Computed values

We ran vdW-DF on Ba2CaWO6 in I4/m (-1.5% biaxial strain in the (110) plane) (remark: doubtful) and found that its average electron effective mass is 0.90 m_e.

We ran PET-OMat-S (machine-learned potential) on La3FeAl2O9 in P4/mmm (-2% uniaxial strain along [001]) and found that its volume is 11 Å^3/atom.

We ran GGA-PBE on AgPb3 in Pm-3m (remark: doubtful: the k-mesh, or the interpolation on it, may be too coarse) and found that its DOS near E_F (about ±0.2 eV) is 0.529 states/eV per atom and its average band velocity magnitude at E_F is 6.688 10⁵ m/s.

We ran DFT-LDA on cubic SrHfO3 (remark: doubtful) and found that its directional harmonic mean hole mass ⟨1/m_h*⟩⁻¹ is 1.215 m_e.

When a two-dimensional structure of SnGeBi4Te8 is calculated with GGA-PBE, the E_vac − E_VBM is 5.0 eV.

We ran GGA-PBEsol on B1 HgTe and found that its volume is 27 Å^3/atom. Experiment gives HgTe (F-43m) a volume of 33.85 Å³/atom (diffraction).

When hexagonal Rb3Sb (-1.5% uniaxial deformation along [1-100]) is calculated with MACE-MPA-0 (machine-learned potential), the E_strain is 0.353 meV per atom and the uniaxial stress (tension positive) is -0.153 GPa.

When PdCoSi4 in P4/mmm, tetragonal is calculated with WC, the DOS near E_F (about ±0.2 eV) is 0.206 states/eV per atom.

We ran r²SCAN on Hf3Ge2 in P4/mbm and found that its lattice parameter a is 7.104 Å, its c lattice constant is 3.697 Å, its density is 12.12 g/cc and its avg. NN distance r_NN is 2.698 Å. Experimentally, Hf3Ge2 (P4/mbm) has a = 7.06, c = 3.72 Å (U3Si2 type).

When MnPtTe2 in Imm2, orthorhombic ((001) plane strained biaxially by +3.6%) is calculated with GGA-PBEsol, the magnetic moment per atom is 0.9 Bohr magnetons per atom.

When Sc3AlO6 in R3 is calculated with DFT-LDA (remark: doubtful: it includes the strain energy of another functional's geometry), the formation energy per atom is -3.7 eV per atom.

We ran GGA-PBE on Li3SrAlTe4 in P-43m (+2% biaxial strain in the (001) plane, other dimensions held) and found that its avg. NN distance r_NN is 2.826 Å, its minimum first-shell coordination distance d_min of Al is 2.688 Å and its longest Al–neighbour distance in the first coordination sphere is 2.688 Å.

We ran HSE06@PBE on Al2InGaO6 in P-6m2, hexagonal and found that its theoretical VBM–CBM gap is 3.6 eV.

When B2NP in Amm2, orthorhombic (under 2 GPa) is calculated with optB88-vdW (remark: doubtful), the directional harmonic mean hole mass ⟨1/m_h*⟩⁻¹ is 0.498 m_e.

We ran r²SCAN on CsBa2AsBr2 in P-6m2 (remark: doubtful) and found that its directional harmonic mean hole mass ⟨1/m_h*⟩⁻¹ is 1.842 m_e.

We ran PET-OMAD-S (machine-learned potential) on MgCdF4 in Cmmm, orthorhombic ((010) plane strained biaxially by -1.5%) and found that its lowest zone-center optical phonon frequency (negative if imaginary) is -63.30 1/cm.

We ran GGA-PBEsol on γ-LiBO2 (-1% uniaxial deformation along [001]) and found that its E_strain is 0.355 meV per atom and its uniaxial stress (tension positive) is -1.337 GPa.

When VCr3Si4 in R3 (+1.6% biaxial strain in the (0001) plane) is calculated with r²SCAN, the DOS near E_F (about ±0.2 eV) is 0.842 states/eV per atom.

We ran GGA-PBEsol on Cd2TeSe in P-4m2, tetragonal and found that its directional harmonic mean hole mass ⟨1/m_h*⟩⁻¹ is 0.120 m_e.

We ran PET-MAD-S 1.6 (machine-learned potential) on Nb4CN3 in Pmm2 and found that its lowest zone-center optical phonon frequency (negative if imaginary) is 121.3 1/cm.

We ran SevenNet-0 (machine-learned potential) on Nb2CIn MAX phase and found that its volume is 16 Å^3/atom.

We ran GGA-PBE on Pb2SnTiO6 in P4/mmm and found that its volume is 13 Å^3/atom.

When Mo4FeCoB4 in P4/m (-2% biaxial strain in the (110) plane) is calculated with GGA-PBE, the theoretical VBM–CBM gap is 0.0 eV.

When CdSnMgO3 in P4mm, tetragonal (under 2 GPa) is calculated with PBE+D3(BJ) (remark: doubtful), the average electron effective mass is 0.41 m_e.

We ran PBE+U on SrV2Nb2O9 in Aea2, orthorhombic and found that its lattice parameter a is 5.636 Å, its unit-cell parameter b is 25.98 Å and its c lattice constant is 5.626 Å.

When MoCoSi in P-62m, hexagonal (+1.5% uniaxial deformation along [11-20]) is calculated with WC, the DOS near E_F (about ±0.2 eV) is 1.091 states/eV per atom.

When Sc2Se3 in R-3m is calculated with r2SCAN+rVV10, the average electron effective mass is 0.63 m_e.

When rutile TiO2 in P42/mnm (+1% biaxial strain in the (001) plane) is calculated with GW (G0W0@PBEsol), the theoretical VBM–CBM gap is 3.4 eV. When unstrained TiO2 (rutile, P42/mnm) is measured, the band gap is 3.0 eV (direct).

When CdHgSe2 in P-4m2, tetragonal is calculated with GGA-PBE, the compression modulus is 44 GPa.

We ran PBE+D3(BJ) on VSeClBr in Imm2, orthorhombic and found that its volume is 23 Å^3/atom.

When Na2ZnBr4 in Pnma, orthorhombic ((001) plane strained biaxially by +0.8%) is calculated with PET-OMat-S (machine-learned potential), the volume is 32 Å^3/atom. Experimentally, unstrained Na2ZnBr4 (Pnma) has a volume of 29.81 Å³/atom (diffraction).

When CoNi2Si6 in Immm, orthorhombic is calculated with r²SCAN, the DOS near E_F (about ±0.2 eV) is 0.118 states/eV per atom.